DFT results

Compound, Symmetry, Functional, Remark, net magnetization [μ_B/atom], expt.
monoclinic strontium ytterbium niobium oxide (Sr2YbNbO6), "P2_1/c, #14", r²SCANh, in its own antiferromagnetic order, 0.00, -
K2Mn(SO4)2·2H2O, P-1, BLYP, in its own antiferromagnetic order, 0.00, -
AlCr2C MAX phase, -, DFT (PBE), in its own antiferromagnetic order, 0.00, -
ε-FeSi, P213, B3LYP, in its own antiferromagnetic order, 0.00, "FeSi (phase not stated): saturation moment per atom = 0.1 μB (5 K, disordered alloy, per Fe atom, magnetisation measurements)"
full-Heusler SnMnNi2, -, vdW-DF3-opt2, -, 1.00, saturation moment per atom = 1.012 μB (saturation magnetisation)
antiperovskite Ni3MgC, -, HSE06+D3, -, 0.17, -
tetragonal cerium copper silicide (CeCu2Si2), "I4/mmm, #139", vdW-DF2, in its own antiferromagnetic order, 0.00, -
T′-CuNd2O4, "I4/mmm, #139", BLYP, 4f moments left out, 0.00, -